Simulation summary

Measurements on SnAg2BaSe4 (orthorhombic, I222) find a band gap of 1.42 eV. At the HSE12s level, SnAg2BaSe4 (No. 121) shows a theoretical band-gap energy of 0.8 eV.

At the rSCAN level, B2 CoSi (+1.6% uniaxial strain along [001], other dimensions held) shows a total magnetic moment per atom of 0.5 Bohr magnetons per atom.

At the DD-RSH-CAM level, TiSrP2O8 (No. 164) shows a theoretical Eg^dir of 6.047 eV.

At the PBEsol level, RbLiZnTe2 (I-4m2) shows a minimum optical phonon frequency ω_min at the Γ point (imaginary modes negative) of 57.97 cm^-1, a relative permittivity εr (electronic contribution, averaged over directions) of 6.282 and a polarization-averaged long-wavelength refractive index of 2.506.

At the vdW-DF2 level, CdAu2GeTe4 (No. 38) (remark: doubtful: it includes the strain energy of another functional's geometry) shows an energy relative to the I-42m ordering of 24.50 meV atom⁻¹.

At the PBEsol level, MnAgIn2Te4 (I-42m) (remark: without LO-TO splitting) shows a highest Γ-point phonon frequency of 201 cm^-1.

According to r2SCAN, Ga3In2P2Sb3 (No. 160) has a ρ_calc of 5.198 g cm⁻³, a mean nearest-neighbour distance of 2.567 Å, a lattice constant a of 4.270 Å, a unit-cell edge length c of 52.56 Å and a mean distance d_avg of the 4 nearest atoms from the Ga site of 2.591 Å.

According to rVV10, CAl4Br6O (R3m) (on the lattice of CAl4Cl6O) has a harmonic mean of the directional hole effective masses of 1.168 m0.

According to r2SCAN+rVV10, Co7Li4O16 (No. 4) has a maximum atom-resolved spin moment of 2.759 μ_B.

Measurements on unstrained FePd3 (Pm-3m) find a net moment of 1.1 μB/atom (reduced to 0 K, by magnetic induction measurements). According to HSE06, L12 FePd3 (Pm-3m) (-2.4% uniaxial strain along [110], other dimensions held) has a total magnetic moment per atom of 1.1 Bohr magnetons per atom.

At the PBEsol level, TaYN2O (No. 46) shows a heat of formation of -2.1 eV per atom.

According to WC, AlNiTcTi (No. 216) has a DOS within ~0.2 eV of EF of 0.171 states/eV per atom and a Fermi-surface average of vF of 2.754 10⁵ m/s.